Simulation summary

We ran PET-OMat-S (machine-learned potential) on monoclinic cobalt monoaluminide [C2/m, No. 12] ((010) plane strained biaxially by -1%) and found that its volume per atom is 12 A^3/atom.

We ran r²SCAN on tetragonal Co2OF2 [I4/mmm, No. 139] and found that its highest spin moment of any atom is 2.620 μB.

When trigonal CdZn3S2Se2 [P3m1, No. 156] ((0001) plane strained biaxially by -2.4%) is calculated with GGA-PBE (remark: doubtful), the mean high-frequency relative permittivity is 7.078 and the long-wavelength index of refraction (isotropic average) is 2.660.

When monoclinic InGa3O6 [Cm, No. 8] (uniaxial strain ε = -1% along [100]) is calculated with GFN1-xTB (tight binding), the energy relative to the unstrained structure is 0.453 meV per atom and the σ (uniaxial, tension positive) is -1.219 GPa.

When TiCo [P-6m2] is calculated with revTPSS (remark: doubtful: it includes the strain energy of another functional's geometry), the ΔE_f is 0.0 eV/atom. In experiments on TiCo (Pm-3m), the formation enthalpy is -82.6 kJ/mol (298 K, direct synthesis calorimetry).

We ran GGA-PBEsol on orthorhombic KLaTi2O6 [Amm2, No. 38] (uniaxial strain ε = +1% along [100]) and found that its volume per atom is 12 A^3/atom.

When rock-salt lithium chloride [Fm-3m, No. 225] (under 12 GPa pressure) is calculated with HSE, the computed energy gap is 8.7 eV. Measurements on LiCl (Fm-3m) at ambient pressure find a band gap of 9.4 eV.

We ran r²SCAN on orthorhombic TaNb5N6 [Imm2, No. 44] (uniaxial strain ε = -2% along [001]) and found that its volume per atom is 11 A^3/atom.

We ran GW (G0W0@LDA) on CdI2-type hafnium disulphide ((0001) plane strained biaxially by +1.5%) and found that its computed direct band gap is 2.853 eV.

When trigonal WSSe [P3m1, No. 156] is calculated with PBE+D3(BJ), the cell parameter a is 3.215 Å, the c-axis lattice parameter is 24.93 Å, the theoretical density is 8.780 g/cm³ and the mean nearest-neighbour distance is 2.461 Å.

When orthorhombic MgZnSiO4 [Imma, No. 74] (+2.4% axial strain along [010] at fixed cross-section) is calculated with MACE-MPA-0 (machine-learned potential), the energy relative to the unstrained structure is 4.549 meV per atom and the σ (uniaxial, tension positive) is 6.031 GPa.

We ran PET-OMat-S+D3(BJ) (machine-learned potential) on tetragonal CsRbSn2Br6 [P4/mmm, No. 123] ((100) plane strained biaxially by +1%) and found that its energy relative to the unstrained structure is 1.300 meV per atom and its mean in-plane stress σ_∥ (positive = tensile) is 0.521 GPa.

We ran GGA-PBE on cubic barium yttrium niobate [Fm-3m, No. 225] (+3.6% [110]/[001] shear strain) and found that its computed energy gap is 2.9 eV. As measured, unstrained Ba2YNbO6 (Fm-3m) has a band gap of 3.8 eV (powder, diffuse reflectance).

When trigonal Zn2SSe [P3m1, No. 156] (P3m1 site ordering, fraction of unlike pairs = 12%) is calculated with HSE06@PBE, the computed energy gap is 2.5 eV.

When monoclinic GeSiO4 [Cc, No. 9] ((100) plane strained biaxially by +2%) is calculated with revTPSS (remark: doubtful), the directionally averaged hole effective mass (harmonic mean) is 4.131 m0.

We ran PET-MAD-S 1.6+D3(BJ) (machine-learned potential) on trigonal Cd3S2Se [P3m1, No. 156] (biaxially strained by -3% in the (0001) plane, cell otherwise fixed) (remark: without LO-TO splitting) and found that its highest-frequency Γ mode without LO–TO splitting is 321 cm-1.

We ran GGA-PBE on orthorhombic hafnium orthosilicate [Ima2, No. 46] (under 3 GPa pressure) and found that its electron band mass is 0.65 m0.

When Nb4CN3 [Imm2] (+3.6% uniaxial strain along [010], other dimensions held) is calculated with GGA-PBEsol, the N(E) within ~0.2 eV of E_F is 0.413 states/eV per atom, the energy relative to the unstrained structure is 32.65 meV per atom and the σ (uniaxial, tension positive) is 26.24 GPa.

When trigonal aluminium selenide [P-3m1, No. 164] (uniaxial strain ε = +0.8% along [1-100]) is calculated with PBE+D3(BJ), the cell parameter a is 3.673 Å, the c-axis lattice parameter is 9.229 Å, the theoretical density is 4.504 g/cm³, the mean nearest-neighbour distance is 2.504 Å, the shortest Se–X distance (X in the first shell) is 2.446 Å and the maximum first-shell Se–neighbour separation r_max is 2.768 Å. In experiments on unstrained Al2Se3 (defect wurtzite, P63mc), the density is 3.91 g/cm³.

When trigonal Ga2TeSe [P3m1, No. 156] (P3m1 site ordering, fraction of unlike pairs = 17%) is calculated with PBE+D3(BJ), the volume per atom is 27 A^3/atom.

When Hf2Zr3C5 [R-3m] (-0.5% biaxial strain in the (10-10) plane) is calculated with GGA-PBE, the volume per atom is 13 A^3/atom.

When orthorhombic ScTiPt2 [Amm2, No. 38] is calculated with AM05, the computed energy gap is 0.0 eV.

When hexagonal molybdenum mononitride [P63/mmc, No. 194] ((10-10) plane strained biaxially by -0.8%) is calculated with DFT-LDA, the N(E) within ~0.2 eV of E_F is 0.392 states/eV per atom.

We ran LAK on orthorhombic Sr2HfPbO6 [Pmm2, No. 25] (remark: doubtful) and found that its directionally averaged hole effective mass (harmonic mean) is 0.968 m0.